First-principles data

* RuSi$_{2}$Al$_{6}$ (space group P-62m, No. 189): DFT-r2SCAN theoretical E$_{g}$ 0.0 eV
* ZrSe$_{2}$ (space group R-3m, No. 166), at a pressure of 2 GPa: r²SCAN+D3(BJ) theoretical E$_{g}$ 0.3 eV [experiment: ZrSe2 (1T, P-3m1) at ambient pressure: band gap 1.2 eV]
* SrMg$_{2}$AsP (space group P3m1, No. 156), 1/1 SL: DFT-HSE06 theoretical E$_{g}$ 2.0 eV
* Zn$_{2}$NH (space group R-3m, No. 166): DFT-r2SCAN theoretical E$_{g}$ 0.0 eV
* ordered Zr$_{0.5}$Ti$_{0.5}$B$_{2}$ (space group P6/mmm, No. 191): mBEEF theoretical E$_{g}$ 0.0 eV
* NaLuPoTe (space group R3m, No. 160), 1/1 SL: DD-r²SCANH theoretical E$_{g}$ 2.1 eV
* FrLiHgS$_{2}$ (space group I-4m2, No. 119): HSE12s theoretical E$_{g}$ 2.1 eV
* CaCuSb (space group P4/nmm, No. 129): OFR2 theoretical E$_{g}$ 0.0 eV
* KHI$_{2}$ (space group I4/mcm, No. 140), +3% biaxial (001) strain at constant perpendicular cell length: DFT-r2SCAN theoretical E$_{g}$ 4.3 eV
* La2PdSi (space group Amm2), on the lattice of La2CuSi: HISS+SOC theoretical E$_{g}$ 0.0 eV
* BaSrLuAsO$_{6}$ (space group F-43m, No. 216): mBEEF theoretical E$_{g}$ 3.9 eV
* CsLiSO4 (space group F-43m), on the lattice of CsLiSeO4: DFT-r2SCAN theoretical E$_{g}$ 5.6 eV
* Zr$_{3}$In$_{2}$Si (space group P4/mmm, No. 123): r²SCAN+SOC theoretical E$_{g}$ 0.0 eV
* tetragonal zircon BiVO4 (space group I41/amd): DFT-HSE06 theoretical E$_{g}$ 3.7 eV
* Ti3Ag (space group Pm-3n): HISS theoretical E$_{g}$ 0.0 eV
* LiRuO3 (space group P21/m): DFT-HSE06 theoretical E$_{g}$ 0.0 eV
* MnFe$_{2}$Al$_{3}$ (space group P4/mmm, No. 123), at a pressure of 4 GPa: DFT-HSE06 theoretical E$_{g}$ 0.0 eV
* MnCo$_{2}$Pb (space group Fm-3m, No. 225): DFT-HSE06 theoretical E$_{g}$ 0.0 eV
* Hf3TiN4 (space group Pmmm): DFT-PBEsol theoretical E$_{g}$ 0.0 eV
* Ag$_{2}$CaSnS$_{4}$ (space group I-42m, No. 121): sX-LDA theoretical E$_{g}$ 1.9 eV
* ordered In$_{0.25}$Ga$_{0.75}$N (space group Pmm2, No. 25): DFT-HSE06 theoretical E$_{g}$ 2.0 eV [experiment: In0.25Ga0.75N (alloy, P63mc): band gap 2.55 eV (film, 105 nm, 295 K, optical transmission)]
* hcp Fe (space group P63/mmc), +2.25% shear strain between [0001] and [1-100]: DFT-r2SCAN theoretical E$_{g}$ 0.0 eV [experiment: unstrained Fe (Im-3m): band gap 0 eV (a metal, no gap)]
* CaMgAu$_{2}$Sn (space group F222, No. 22): DFT-PBEsol theoretical E$_{g}$ 0.0 eV
* Mg$_{2}$Zn$_{3}$CdSe$_{4}$Te$_{2}$ (space group Cm, No. 8): DFT-HSE06 theoretical E$_{g}$ 1.5 eV
* LaRhP (space group I41md): DFT-HSE06 theoretical E$_{g}$ 0.0 eV [experiment: band gap 0 eV (a metal, no gap)]
* AlIn$_{2}$AuO$_{6}$ (space group P-1, No. 2): DFT-PBEsol theoretical E$_{g}$ 1.7 eV
* AuIn (space group P-1, No. 2): OFR2 theoretical E$_{g}$ 0.0 eV [experiment: AuIn (phase not stated): band gap 0 eV (a metal, no gap)]
* ordered Cd$_{0.8}$Zn$_{0.2}$Se$_{0.2}$Te$_{0.8}$ (space group R3m, No. 160): DFT-HSE06 theoretical E$_{g}$ 1.3 eV
* Cu$_{3}$Rh$_{2}$Pt (space group P3m1, No. 156): LDA+SOC theoretical E$_{g}$ 0.0 eV
* LiScO$_{2}$ (space group I4$_{1}$/amd, No. 141): DFT-HSE06 theoretical E$_{g}$ 5.7 eV
* Mo$_{4}$N$_{3}$ (space group I4/mmm, No. 139): DFT-HSE06 theoretical E$_{g}$ 0.0 eV
* GeSi$_{5}$ (space group Cmc2$_{1}$, No. 36): DFT-HSE06 theoretical E$_{g}$ 1.0 eV